Computed values

| formula | symmetry | system | experiment | functional | remark | result |
|---|---|---|---|---|---|---|
| (11-20) BaMoSbO6 surface | P312, No. 149 | d_slab = 5.4 Å | - | DFT-HSE06 | doubtful | conduction band minimum below the vacuum level 5.0 eV |
| Mg4ZrNb3N8 | R-3m, No. 166 | V_N⁰ defect (next to 3 Mg and 3 Nb), 32-atom supercell, elemental reference states | - | DFT-PBEsol | - | defect formation energy 2.9 eV |
| Ga4Al2P3Sb3 | P3m1 | neutral Al vacancy (next to 3 P and 1 Sb), 36-atom cell | - | AM05 | - | calculated electronic gap between occupied and empty levels 0.000 eV |
| CdZnO2 | I-42d | Al substituting for Zn, 1 in 8 | - | DFT-r2SCAN | - | energy of substitution -3.9 eV |
| ZrTi3C2 | P-3m1 | neutral Ti vacancy, 36-atom cell, from the pure elements | - | rev-vdW-DF2 | doubtful: it includes the strain energy of another functional's geometry | defect formation energy 4.4 eV |
| MoPt2 | Cmmm, No. 65 | - | - | DFT-r2SCAN | - | lattice parameter a 4.464 angstrom; b 7.726 angstrom; lattice parameter c 2.675 angstrom; D_calc 17.50 g/cm3; average nearest-neighbor distance ⟨d_NN⟩ 2.609 angstrom; mean Mo–neighbor distance (14 nearest neighbors) 2.870 angstrom |
| Zr2Ni4ZnAl | P-3m1 | (11-20) surface, 10.1 Å film | - | DFT-HSE06 | doubtful: it includes the strain energy of another functional's geometry | specific surface energy 2.0 J/m^2 |
| (10-10) Y3RuGa3Ge2 surface | P-62m, No. 189 | d_slab = 11.9 Å | - | WC | - | work function φ 2.8 eV |
| ordered HfSe1.5Te0.5 | P3m1, No. 156 | Te_Se⁰ defect (site 6 of 6), simulation box of 36 atoms | - | DFT-r2SCAN | - | average DOS within approximately ±0.4 eV of the Fermi level 0.172 states/eV per atom |
| (10-10) HfTa2Nb2 surface | R-3m, No. 166 | d_slab = 10.9 Å | - | BEEF-vdW | - | average DOS within approximately ±0.2 eV of the Fermi level 1.309 states/eV per atom |
| HfCu3 | Pmmn, No. 59 | - | - | PET-OMat-S (machine-learned potential) | - | atomic volume 14 Å³ per atom |
| NiSn6Bi | C2/m, No. 12 | - | - | DFT-PBEsol | - | atomic volume 28 Å³ per atom |
| Sc5Te8 | C2/m, No. 12 | V_Sc⁰ defect (site 1 of 3), 26-atom supercell, Sc-rich conditions | - | PET-MAD-S 1.6 (machine-learned potential) | - | defect formation energy 6.1 eV |
| GaAl3As2PBi | Cm, No. 8 | - | - | DFT-HSE06 | - | Debye temperature derived from elastic moduli 338.1 K |
| V4Rh5 | I4/mmm, No. 139 | - | - | HSE12 | - | average DOS within approximately ±0.2 eV of the Fermi level 0.680 states/eV per atom |
| (001) ordered Si0.5Sn0.5 surface | Pnnm, No. 58 | film thickness: 10.6 Å, termination: H | - | HSEsol | - | calculated energy band gap 1.7 eV |
| (010) ordered GaP0.4Sb0.6 surface | Imm2, No. 44 | d_slab = 10.3 Å | GaP0.4Sb0.6 (alloy, zinc blende, F-43m): band gap = 1.04 eV (film, 300 K, spectroscopic ellipsometry) | DFT-HSE06 | - | calculated energy band gap 1.0 eV |
| InSiS3 | P-31m, No. 162 | Sb_Si defect, 1-in-6 replacement | - | HSE06+D3(BJ) | - | calculated largest energy gap near the Fermi level 0.568 eV; calculated electronic gap between occupied and empty levels 0.408 eV; total spin magnetic moment of the cell 1 μ_B; largest local magnetic moment (spin contribution) 0.192 μ_B |
| LiCu2TaSe3S | Cm, No. 8 | - | - | WC | doubtful | hole conductivity effective mass (directional harmonic mean) 0.732 mₑ |
| (001) Ti2Sn surface | Cmcm, No. 63 | d_slab = 8.9 Å | - | DFT-HSE06 | - | calculated energy band gap 0.0 eV |
| SiN2 | Pa-3 | Pt substituting for Si, 12.5% Pt | - | DFT-HSE06 | - | calculated largest energy gap near the Fermi level 4.855 eV; calculated electronic gap between occupied and empty levels 4.855 eV |
| (100) SrAg2SbAs surface | P4/nmm, No. 129 | d_slab = 4.6 Å | - | r2SCAN+SOC | doubtful: it includes the strain energy of another functional's geometry | specific surface energy 0.6 J/m^2 |
| (11-20) SrCu2Sn surface | P6_3/mmc, No. 194 | d_slab = 8.8 Å | - | DFT-HSE06 | - | average DOS within approximately ±0.2 eV of the Fermi level 0.320 states/eV per atom |
| HfSnO4 | Cmmm, No. 65 | Al_Sn defect, 1-in-8 replacement | - | DFT-PBEsol | - | calculated largest energy gap near the Fermi level 2.399 eV; calculated electronic gap between occupied and empty levels 0.000 eV |